Calculated properties

formula  space group  system  theory  computed E_gap [eV]  experiment
tetragonal Ge3Se4Br4  P-42m  -  HSE06  2.31  -
trigonal SnSrF6  P-31c  -  HSE06  7.81  -
cubic TlSbO3  Fd-3m  -  r2SCAN+rVV10  0.17  -
hexagonal Ta2CSeS  P63mc  -  HSE06  0.00  -
Cd2Zr3O8  C2/m  -  r2SCAN  3.79  -
RbLi5Nb6O12  P-3  -  HSE06  1.44  -
monoclinic AlBeZnLiS4  Pc  -  G0W0 with spin-orbit coupling  5.39  -
rhombohedral Cu15Y2  R-3m  -  r2SCAN  0.00  -
orthorhombic Zn2Cd2PSeSBr  P2221  start: r²SCAN  GW (G₀W₀@r2SCAN)  2.28  -
monoclinic Nb2Cu2TlRb3O2Te6  P21  -  HSE06  1.72  -
rhombohedral TcSn2La12SrO24  R-3  -  HSE06  2.21  -
BaAl4  Imma  -  r2SCAN  0.00  -
orthorhombic AlCaLiN2  Pmc21  -  r2SCAN  2.88  -
orthorhombic AlLi5Cs6As2Te2Se2  Ibam  -  HSE06  2.36  -
orthorhombic AlScSrO4  Pnma  -  HSE06  5.08  -
triclinic Zn15Mg7Tl2Te24  P1  -  HSEsol  0.81  -
tetragonal AlNaSe2  I-42d  -  HSE06  3.68  -
trigonal TiGe2O6  P321  -  HSE06  4.14  -
rhombohedral Sn2Th3Sr4As8  R-3m  -  r2SCAN+rVV10  0.07  -
CsAl3Sb2Te2  I-4m2  -  HSE06  1.82  -
Sr3SiO  Pnma  -  HSE06  0.77  band gap 0.84 eV (powder, diffuse reflectance)
2H-tantalum(IV) sulfide  -  -  r2SCAN+rVV10  0.13  -
Fe2P-type Pt2Ge  P-62m  -  r2SCAN  0.00  -
rhombohedral NiCa4O6  R-3c  -  HSE06  3.04  -
triclinic Zn15HgSi16N32  P1  -  r2SCANh  4.13  -
triclinic RhSc6Bi8Sr16TlO48  P-1  -  r2SCANh  1.89  -
monoclinic Al2Hg3Mg2Li2S9  Cm  -  HSE06  2.79  -
tetragonal Ru3Pt2ZnO12  P-421m  -  r2SCAN  0.00  -
TaTeSe  P-3m1  -  r2SCAN+rVV10  0.00  -
tetragonal BeSiB2P4  I-4  -  DD-r2SCANH  1.74  -
tetragonal AlZn2CuTe4  I-42m  -  DD-RSH-CAM with spin-orbit coupling  2.46  -
trigonal Mn4Co16Ag14TeO42  P3  -  r2SCAN+U+rVV10  0.34  -